{"compound": "CrB-type YGe", "space_group": "Cmcm", "system": "+2.4% shear strain between [010] and [100]", "method": "r2SCAN+D3(BJ)+SOC", "D(E) averaged from about 0.2 eV below to about 0.2 eV above E_F [states/eV per atom]": 0.451, "avg. Fermi velocity v_F [10⁵ m/s]": 5.001, "strain energy [meV per atom]": 2.316, "σ_shear [GPa]": 1.371}
{"compound": "orthorhombic Al2AsIn2P3", "space_group": "No. 25", "method": "DFT (r2SCAN)", "ΔH_f [eV/atom]": -0.53}
{"compound": "orthorhombic Cl4Li3Na", "space_group": "No. 44", "method": "DFT-PBEsol", "average high-frequency dielectric constant": 2.519, "static refractive index n(0) averaged over directions": 1.587}
{"compound": "orthorhombic BiLiRb2", "space_group": "No. 63", "method": "DFT (LDA)", "remark": "doubtful: it includes the strain energy of another functional's geometry", "ΔH_f [eV/atom]": -0.45}
{"compound": "β-HgS", "space_group": "No. 216", "system": "-0.5% axial strain in the [001] direction", "method": "PET-MAD-S 1.6+D3(BJ) (machine-learned potential)", "strain energy [meV per atom]": 0.036, "uniaxial stress σ (positive in tension) [GPa]": -0.082}
{"compound": "trigonal La2Se3Sr", "space_group": "No. 164", "method": "DFT (LDA)", "volume [Å3/atom]": 27.4}
{"compound": "monoclinic Ca2S3SeZn2", "space_group": "No. 5", "method": "DFT (r2SCAN)", "remark": "without LO-TO splitting", "top zone-centre optical mode [1/cm]": 331}
{"compound": "Ca4GeTe5", "space_group": "I4/mmm", "method": "PET-OMAD-S (machine-learned potential)", "c44 [GPa]": 16.76, "Poisson's ratio (Hill)": 0.234, "longitudinal acoustic velocity (polycrystalline average) [km/s]": 3.921, "v_t (polycrystal) [km/s]": 2.311, "elastic-constant Debye temperature T_D [K]": 244.9}
{"compound": "cubic AlO4V", "space_group": "No. 216", "method": "DFT (LDA)", "Poisson's ratio (Hill)": 0.406, "longitudinal acoustic velocity (polycrystalline average) [km/s]": 8.238, "v_t (polycrystal) [km/s]": 3.283, "elastic-constant Debye temperature T_D [K]": 402.2}
{"compound": "Ba4Cd2Sb3P", "space_group": "Cm", "system": "on the lattice of Ba4Zn2Sb3P", "method": "DFT (r2SCAN)", "min. optical phonon freq. at Γ (imag. as negative) [1/cm]": 48.33}
{"compound": "PbCd3SSe3", "space_group": "Pmm2", "method": "hybrid DFT (HSE06)", "theoretical minimum direct energy gap [eV]": 2.198}
{"compound": "monoclinic I3Mg3P", "space_group": "No. 6", "method": "SCAN", "theoretical energy gap [eV]": 2.97}
{"compound": "hexagonal BMg3N3", "space_group": "No. 194", "system": "under biaxial strain of +0.75% in the (0001) plane", "method": "rVV10", "remark": "without LO-TO splitting", "top zone-centre optical mode [1/cm]": 1783}
{"compound": "monoclinic AlAu2InS2Se2", "space_group": "No. 5", "method": "hybrid DFT (HSE06)", "volume [Å3/atom]": 25.5}
{"compound": "orthorhombic As2Ga5PSb2", "space_group": "No. 44", "method": "SOGGA", "remark": "doubtful: the gap is so narrow that the bands may be inverted", "harmonic average of the effective mass of holes over crystal directions [mₑ]": 0.061}
{"compound": "rhombohedral HfO6SnZn2", "space_group": "No. 146", "method": "DD-r2SCANH+SOC", "theoretical minimum direct energy gap [eV]": 5.442}
{"compound": "orthorhombic Li2NbO6Ta", "space_group": "No. 44", "method": "DFT (r2SCAN)", "conduction-band effective mass [mₑ]": 0.59}
{"compound": "monoclinic S5TeZn6", "space_group": "No. 8", "method": "r2SCAN+D4", "conduction-band effective mass [mₑ]": 0.19}
{"compound": "rhombohedral C4GeSi3Sn2", "space_group": "No. 160", "system": "pressure: 6 GPa", "method": "DFT (r2SCAN)", "unit-cell parameter a [Å]": 3.370, "length of lattice vector c [Å]": 42.53, "mass density [g cm⁻³]": 5.268, "average nearest-neighbour interatomic distance [Å]": 1.987}
{"compound": "TiGeO4", "space_group": "I-4m2", "method": "DFT-PBEsol", "volume [Å3/atom]": 11.0}
{"compound": "Ge3N4", "space_group": "I-43d", "method": "DFT (r2SCAN)", "volume [Å3/atom]": 11.3}
{"compound": "zinc-blende SrO", "space_group": "F-43m", "experimental value": "SrO (Fm-3m): highest zone-centre phonon = 227 cm⁻¹ (infrared dielectric response)", "method": "DFT-PBEsol", "remark": "without LO-TO splitting", "top zone-centre optical mode [1/cm]": 329}
{"compound": "tetragonal AsPt5Si", "space_group": "No. 123", "method": "MACE-MPA-0 (machine-learned potential)", "remark": "doubtful: the cell is unstable against strain in DFT", "c44 [GPa]": 51.04, "Poisson's ratio (Hill)": 0.436}
{"compound": "orthorhombic HgSTeZn", "space_group": "No. 25", "method": "hybrid DFT (HSE06)", "volume [Å3/atom]": 27.0}